Calculated properties

TiAu₂ (I4/mmm) | HSE06 (remark: in its own antiferromagnetic order) | net spin moment: 0.00 μB/atom
L21 Co₂TiSn | optB86b-vdW | net spin moment: 0.50 μB/atom [measured: saturation moment per atom 0.49 μB]